Simulation summary

Compound  Space group  Case  Functional  Remark  Result  measured
ordered Ga0.5Al0.5P0.25As0.75  Cm, #8  -1% uniaxial deformation along [100]  PBE+D4  -  average volume per atom 22.1 Å³ per atom  -
hafnium tungsten oxide (HfW3O8)  C2/m, #12  -  PBEsol  -  electronic DOS in a window of about ±0.4 eV centered on the Fermi energy 0.440 states/eV per atom  -
ordered Mg0.5Cd0.5S0.5Se0.5  R3m, #160  +1.2% uniaxial deformation along [0001]  HSE06@PBE  -  calculated min. direct gap 2.577 eV  -
GeSi2  P-3m1, #164  +2% isotropic strain within the (0001) plane  GFN1-xTB (tight binding)  -  minimum optical phonon frequency ω_min at the Γ point (imaginary modes negative) 62.10 cm⁻¹  -
magnesium phosphide (Mg3P2)  Pn-3m, #224  (111) biaxial strain, ε∥ = +1.5%, ε⊥ = 0  LDA  -  calculated min. direct gap 0.973 eV  unstrained Mg3P2 (Ia-3): band gap = 1.6 eV (approximate value)
rhenium boride (Re3B)  Cmcm, #63  under 9 GPa pressure  PET-OMat-S (machine-learned potential)  -  average volume per atom 12.3 Å³ per atom  Re3B (Cmcm) at ambient pressure: volume = 12.21 Å³/atom (diffraction)
InGaSb2  P3m1  -  PET-OMAD-S (machine-learned potential)  without LO-TO splitting  highest phonon wavenumber at q = 0 (without LO–TO splitting) 196 cm⁻¹  -
BaPbTi2O6  Pmm2  +3% biaxial strain in the (100) plane, other dimensions held  AM05  doubtful: it relaxed to a cell whose proportions differ from the given one's by over 8%  calculated E_gap 2.04 eV  -
ordered SrHf0.5Ti0.5O3  Amm2, #38  -  LDA  doubtful  harmonic mean of the directional hole effective masses 1.323 mₑ  -
tantalum sulfide (TaS2)  P6_3/mmc, #194  with the lattice vectors of TaSe2  PBE+D3(BJ)  -  minimum optical phonon frequency ω_min at the Γ point (imaginary modes negative) 12.69 cm⁻¹  -
tin selenide (SnSe)  F-43m, #216  -  rev-vdW-DF2  -  average volume per atom 38.1 Å³ per atom  SnSe (Fm-3m): volume = 27.27 Å³/atom (diffraction)
ZrSSe  -  isolated sheet  HSE06@PBE  -  calculated E_gap 1.51 eV  -
spinel CdY2Se4  -  -  r2SCAN  -  electron effective mass m* 0.20 mₑ  -
smithsonite (ZnCO3)  R-3c  at 20 GPa  MACE-MPA-0 (machine-learned potential)  -  average volume per atom 8.6 Å³ per atom  ZnCO3 (R-3c) at ambient pressure: volume = 9.39 Å³/atom (diffraction)
ordered AlAs0.5Sb0.5  R3m, #160  +2% uniaxial deformation along [11-20]  PBE0  -  calculated E_gap 1.58 eV  -
ordered Sb2S1.5Te1.5  C2/m, #12  -  r2SCAN+D3(BJ)  -  shortest Te–neighbor distance in the first coordination shell 2.955 angstrom; largest Te–ligand distance in the first coordination shell 3.094 angstrom  -
ReSSe  -  isolated sheet  r2SCAN  -  vacuum work function 4.59 eV  -
orthorhombic CsPbBr3  -  +1% uniaxial deformation along [100]  PBEsol  -  harmonic mean of the directional hole effective masses 1.448 mₑ; strain energy per atom 0.109 meV atom⁻¹; σ (uniaxial, tension positive) 0.119 GPa  unstrained CsPbBr3 (Pnma): hole mass = 0.26 m_e (angle-resolved photoelectron spectroscopy)
LaNiSnH2  P63/mmc  +3% uniaxial strain along [0001], other dimensions held  r2SCAN  -  electronic DOS in a window of about ±0.2 eV centered on the Fermi energy 0.350 states/eV per atom; strain energy per atom 4.390 meV atom⁻¹; σ (uniaxial, tension positive) 3.027 GPa  -
double perovskite Na2LiAlH6  -  +2% uniaxial deformation along [110]  PBEsol  -  strain energy per atom 0.730 meV atom⁻¹; σ (uniaxial, tension positive) 1.367 GPa  -
V2O2Te  I4_1md, #109  under 10 GPa pressure  MACE-MPA-0 (machine-learned potential)  -  average volume per atom 15.1 Å³ per atom  -
Zr-Mg compound ZrMg  Pm-3m, #221  -  PET-OMAD-S (machine-learned potential)  -  bulk modulus 69 GPa  -
platinum palladium silicide (PtPdSi2)  Pmn2_1, #31  -  PET-OMat-S (machine-learned potential)  -  bulk modulus 158 GPa  -
ferroelectric orthorhombic HfO2  -  -  PBE  -  a-axis lattice constant 5.268 angstrom; unit-cell edge length b 5.048 angstrom; c 5.079 angstrom; density 10.35 g/cm^3; ⟨dNN⟩ 2.068 angstrom  HfO2 (tetragonal, P42/nmc): density = 10.01 g/cm³ (theoretical density)